Simulation summary

In₄NAs₃ (Pmm2) by r²SCAN -> density 5.881 g/cm³, mean distance to the nearest neighbour 2.411 Å, lattice constant a 4.114 Å, lattice constant b 8.328 Å, lattice constant c 5.754 Å, mean distance from As to its 4 nearest neighbours 2.623 Å
SrMgCu (P4/nmm) by GGA-PBEsol -> elastic constant C33 37.86 GPa, elastic constant C44 17.88 GPa, Drude plasma energy (mean over directions) 4.744 eV, Drude plasma energy (in the basal plane) 5.227 eV, Drude plasma energy (along c) 3.588 eV, resistivity times mean free path, ρλ (mean over directions) 13.68 10⁻¹⁶ Ω m²
Ba₃SnO (Pm3̄m), on the lattice of Sr3SnO by GGA-PBEsol -> calculated band gap 0.00 eV
TaCo₂B₂ (I4/mmm), -0.75% biaxial strain in the (110) plane by HSE -> lowest optical phonon at the zone centre (negative if imaginary) 153.4 cm⁻¹
WRu₃Al₂ (P4/mmm), +2% biaxial strain in the (100) plane, other dimensions held by HISS -> lowest optical phonon at the zone centre (negative if imaginary) 105.9 cm⁻¹
RuIr2Cu (P4/mmm) by PET-OMat-S (machine-learned potential) -> lowest optical phonon at the zone centre (negative if imaginary) 107.7 cm⁻¹
CS14 (R-3m), at 6 GPa by r2SCAN+D4 -> volume 20.1 Å³/atom [experiment: CS14 (R-3m) at ambient pressure: volume 25.30 Å³/atom (diffraction)]
Li3RhO4 (Cmmm) by OFR2 (remark: not the ground state) -> volume 8.7 Å³/atom
GaAl₂As₃ (I4̄m2), +2% uniaxial strain along [001], other dimensions held by PBE0 -> calculated smallest direct gap 2.658 eV
ordered LiBr₀.₂I₀.₈ (I4/mmm) by r²SCAN -> calculated band gap 5.06 eV
SrZrSO₆ (P312), +2.4% shear strain between [11-20] and [0001] by GGA-PBEsol -> energy relative to the unstrained cell 0.896 meV/atom, shear stress 0.909 GPa
MoTaW₄ (Cmmm) by LAK -> volume 16.6 Å³/atom
GaPO₄ (I4̄) by GGA-PBEsol -> volume 15.0 Å³/atom [experiment: GaPO4 (P3121): volume 12.74 Å³/atom (293 K, diffraction)]
Pt₆CdAg₃ (Pm) by r²SCAN -> density of states within about 0.4 eV of the Fermi level 0.638 states/eV per atom, shear modulus (Hill average) 59.96 GPa, Young's modulus (Hill average) 163.1 GPa, highest zone-centre vibration of the computed cell 207.2 cm⁻¹, energy of mixing from Pt3Ag2 and Pt3Cd2 in the R-3m structure -20.42 meV/atom, Poisson's ratio (Hill average) 0.360
AcAg₂BS₄ (I222), -1.2% uniaxial strain along [100] by r²SCAN -> longest distance from Ag to its first shell of neighbours 2.578 Å, mean transverse strain 0.441 %
IrWO₅ (I4mm) by PET-OMat-S (machine-learned potential) -> volume 18.2 Å³/atom
CrIr₃ (Pm3̄m), +0.75% biaxial strain in the (110) plane by v2-sregTM -> magnetic moment 0.33 μB/atom
LaLuS₂ (P4/mmm) by HSE -> formation energy -2.08 eV/atom
BaAgSi (P6₃/mmc) by HSE (remark: without LO-TO splitting) -> highest zone-center phonon 240 cm-1
Ba₂Fe₂OSe₂F₂ (I4/mmm) by HSE -> volume 19.4 Å³/atom [experiment: volume 19.08 Å³/atom (293 K, diffraction)]
Nb₃Zn₂ (I4/mmm) by HSE -> bulk modulus 127 GPa
Sr4PbSe5 (I4/m) by SevenNet-l3i5 (machine-learned potential) -> formation energy -1.77 eV/atom
LuZrPd2Sb2 (P-3m1) by GGA-PBEsol -> volume 19.8 Å³/atom
Ba₄As (Pm3̄m) by WC -> volume 50.6 Å³/atom
Zn2CdHgS3Se (Amm2) by r²SCAN -> electron effective mass 0.12 m_e
Ti₃PbB (Pm3̄m) by optB88-vdW -> lowest optical phonon at the zone centre (negative if imaginary) 130.6 cm⁻¹
Ca₆Pb₂NF (Fm3̄m) by GGA-PBEsol -> bulk modulus 47 GPa
cubic BAs (F-43m), +3% uniaxial strain along [001], other dimensions held by HSE -> mean distance to the nearest neighbour 2.087 Å, shortest distance from As to its first shell of neighbours 2.087 Å, longest distance from As to its first shell of neighbours 2.087 Å
Ba₄MgAl (P4/mmm) by LAK -> density of states within about 0.2 eV of the Fermi level 0.776 states/eV per atom
Co₃InC (Pm3̄m) by r²SCAN (remark: doubtful: the cells may be in different spin or electronic states, so their differences needn't come from the stated change) -> lattice constant a 3.792 Å, density 9.245 g/cm³, mean distance to the nearest neighbour 2.053 Å, mean distance from C to its 6 nearest neighbours 1.896 Å
beta-MoSi₂ (P6₂22), -2.4% biaxial strain in the (10-10) plane by BEEF-vdW -> volume 13.0 Å³/atom [experiment: unstrained MoSi2 (I4/mmm): volume 13.42 Å³/atom (diffraction)]
ScMoN3 (Ama2), +3% biaxial strain in the (100) plane by r2SCAN+rVV10 -> energy relative to the unstrained cell 12.86 meV/atom, mean in-plane stress, positive in tension 4.770 GPa